## B2 ZrRu [Pm-3m]
vdW-DF2 results
ΔEf: -0.71 eV/atom
experimental value: formation enthalpy -137 kJ/mol (calorimetry)

## SiI4 [Pa-3]
RPBE results
remark: it relaxed far from the starting structure
ΔEf: -0.45 eV/atom
experimental value: formation enthalpy -189.5 kJ/mol (298 K)

## La2Zr2O7 [Fd-3m]
BLYP results
ΔEf: -3.67 eV/atom
experimental value: formation enthalpy -4102 kJ/mol (powder, 298 K, high-temperature oxide melt drop solution calorimetry)

## rock-salt AgF [Fm-3m]
r2SCAN-L results
ΔEf: -1.10 eV/atom
experimental value: formation enthalpy -202.92 kJ/mol (298 K)

## Al₂SiO₆H₂ [Pnma, orthorhombic]
rVV10 results
ΔEf: -2.53 eV/atom

## B3 BeS
vdW-DF3-opt2 results
ΔEf: -1.18 eV/atom
experimental value: formation enthalpy -233 kJ/mol (298 K, thermochemical tables)

## L21 SnZrPd₂
r2SCAN, corrected for spin-orbit coupling results
ΔEf: -0.75 eV/atom

## Th3P4-type Zr₃N₄
DFT (PBEsol) results
ΔEf: -1.70 eV/atom

## orthorhombic GeSe
r2SCAN+rVV10 results
ΔEf: -0.21 eV/atom
experimental value: formation enthalpy -50.3 kJ/mol (298.15 K, fluorine combustion calorimetry)

## half-Heusler CdLiP
HSE06 hybrid DFT results
ΔEf: -0.55 eV/atom

## BeBr₂ [Ibam, orthorhombic]
r2SCAN meta-GGA results
ΔEf: -1.17 eV/atom
experimental value: formation enthalpy -353.5 kJ/mol (298.15 K)

## CdTm₂S₄ [Fd3̄m, cubic]
vdW-DF2 results
ΔEf: -1.84 eV/atom

## FeB-type TiSi [Pnma]
MS2 results
ΔEf: -0.70 eV/atom
experimental value: formation enthalpy -39.2 kcal/mol (orthorhombic)

## ZnSO4·7H2O [P212121]
LAK results
ΔEf: -1.21 eV/atom
experimental value: formation enthalpy -3075 kJ/mol for ZnSO4(H2O)7 (298 K)

## beta-AlLi [Fd3̄m, cubic]
r2SCAN meta-GGA results
ΔEf: -0.19 eV/atom
experimental value: formation enthalpy -48.1 kJ/mol, or -0.249 eV/atom (298 K)

## CrCl₂ [Pnnm, orthorhombic]
PBE+U results
ΔEf: -1.46 eV/atom
experimental value: formation enthalpy -94.5 kcal/mol (orthorhombic, 298 K)

## Ag8SiS6 [Pna21]
OFR2 results
remark: it relaxed far from the starting structure
ΔEf: -0.23 eV/atom

## B11 TiAg [P4/nmm]
r2SCAN meta-GGA results
ΔEf: -0.06 eV/atom
experimental value: formation enthalpy -3.199 kJ/mol (powder, direct synthesis calorimetry)

## Hg₃Bi₂S₂Cl₈ [C2/m, monoclinic]
LAK results
ΔEf: -0.91 eV/atom

## ScSmO₃ [Pnma, orthorhombic]
optB88-vdW results
ΔEf: -3.82 eV/atom

## wakefieldite (VCeO₄)
optB86b-vdW results
ΔEf: -3.12 eV/atom

## K2WO4 [C2/m]
r2SCANh results
ΔEf: -2.35 eV/atom
experimental value: formation enthalpy -1581.6 kJ/mol (monoclinic, 298 K)

## Hg₃Tl₂Se₄ [C2/c, monoclinic]
RPBE results
remark: it relaxed far from the starting structure
ΔEf: -0.21 eV/atom

## Ga₃Nb₅ [I4/mcm, tetragonal]
SCAN results
ΔEf: -0.44 eV/atom
experimental value: formation enthalpy -212 kJ/mol (give or take 0.018, by direct synthesis calorimetry)